DFT results

According to r²SCAN, a (112)-oriented D022-Ga$_3$Ti surface (space group I4/mmm, #139) has a surface energy γ of 1.34 J/m^2.
At the r²SCAN level, a (110)-oriented Ga$_2$InZnAs$_3$Te surface (space group Cmc2$_1$, #36) (against: TiO2) shows an ionisation energy I at the semilocal level of 4.96 eV and an EA (semi-local DFT) of 4.22 eV.
At the r²SCAN level, Cr$_2$PdO$_6$ (space group P4$_2$/mnm, #136) shows a net spin moment of 0.00 μB/atom.
According to r²SCAN, VNb$_{31}$Ge$_{15}$B (space group Cm, #8) has an E$_{form}$ of -0.48 eV/atom.
At the HSE06 level, ZnMgO$_2$ (space group P3m1, #156) shows a calculated VBM–CBM gap of 3.53 eV. As measured, ZnMgO2 (alloy, P63mc) has a band gap of 4.5 eV (film).
According to r2SCAN+rVV10, Li2Ca2MgSn2Te6 (space group R-3m) has an E$_{form}$ of -1.07 eV/atom.
At the r²SCAN level, Ir$_2$Co$_3$ (space group C2/m, #12) shows a bulk elastic modulus of 214 GPa.
At the learned potential, on a structure that it relaxed and DFT didn't level, the (0001) surface of MgIr2Sn2 (space group P-3m1) shows a ML-potential ΔE$_{ads}$(CO) on the ML-relaxed, not DFT-relaxed, structure of -1.40 eV.
At the r2SCAN+rVV10 level, a (010)-oriented VPdTe$_2$ surface (space group Pmna, #53) shows a surface energy γ of 0.21 J/m^2.
According to HSE06, zinc-blende germanium carbide has a net spin moment of 0.00 μB/atom.
At the r²SCAN level, Cu$_2$AgO$_4$ (space group C2/m, #12) shows a D$_{calc}$ of 6.34 g/cm^3, a formation energy ΔE$_{cp}$ relative to the most competing phases of 99 meV/atom, a cohesive energy E$_c$ of 3.56 eV/atom and a density of states at the Fermi level of 0.22 per eV per atom.
At the r²SCAN level, GaInTi$_6$ (space group Pmma, #51) shows a D$_{calc}$ of 5.68 g/cm^3, a cohesive energy E$_c$ of 4.42 eV/atom and a density of states at the Fermi level of 0.541 per eV per atom.